First-principles data

hybrid DFT (HSE06) run on Fe9Co2Pd (P4/mmm) finished: total magnetic moment per atom = 2.48 μB/atom
MVS run on Fe3Pt (P4/mmm) finished: total magnetic moment per atom = 2.35 μB/atom [expt.: Fe0.75Pt0.25 (Pm-3m): saturation moment per atom 2.15 μB]
PBEsol+SOC run on W2FeB2 (P4/mbm) finished: total magnetic moment per atom = 0.33 μB/atom
hybrid DFT (HSE06) run on VOCl, 2D sheet, in-plane strain: +4.8%, biaxial finished: total magnetic moment per atom = 0.67 μB/atom